Simulation summary

Al2PAs [P21/m] by r2SCAN+D4 -> average volume per atom 22 Å³/atom
monoclinic potassium dithiomolybdate [C2/c, monoclinic] by r²SCAN -> average volume per atom 23 Å³/atom
L12 ZnPt3 [Pm-3m] by r²SCAN -> average volume per atom 15 Å³/atom; vs experimental value: volume 14.75 Å³/atom (diffraction)
rhombohedral NbRbCl6 [R-3, rhombohedral] by r²SCAN -> average volume per atom 28 Å³/atom
Hf3Zr3RuS [P1] by r²SCAN -> average volume per atom 21 Å³/atom
hexagonal CmCl3 [P6_3/m, hexagonal] by GGA-PBEsol -> average volume per atom 24 Å³/atom
rhombohedral YNaSSe [R3m, rhombohedral] by HSE -> average volume per atom 24 Å³/atom
tetragonal AlMo2Ti3 [P4/mmm, tetragonal] by PET-OMat-S (machine-learned potential) -> average volume per atom 16 Å³/atom
half-Heusler IrHfAs by GGA-PBEsol -> average volume per atom 19 Å³/atom
Cu3VSTe3 [R3m] by LDA -> average volume per atom 23 Å³/atom
hexagonal InAuTi4C2 [P-6m2, hexagonal] by PET-OMat-S (machine-learned potential) -> average volume per atom 15 Å³/atom
Ca2RhN2 [I4/mmm] by SevenNet-0 (machine-learned potential) -> average volume per atom 16 Å³/atom
tetragonal Mn4V5Ti [P4/mmm, tetragonal] by GGA-PBEsol -> average volume per atom 12 Å³/atom
InAl2As3 [Cmc21] by GGA-PBEsol -> average volume per atom 24 Å³/atom
BaScAgSe3 [P21/m] by HSE -> average volume per atom 26 Å³/atom
HgGeO3 [R-3c] by MACE-MPA-0 (machine-learned potential) -> average volume per atom 11 Å³/atom